Calculated properties

SOGGA predicts that ZrPd₃ in I4/mmm has a volume of 15.6 Å³/atom. In experiments on ZrPd3 (P63/mmc), the volume is 15.74 Å³/atom (diffraction).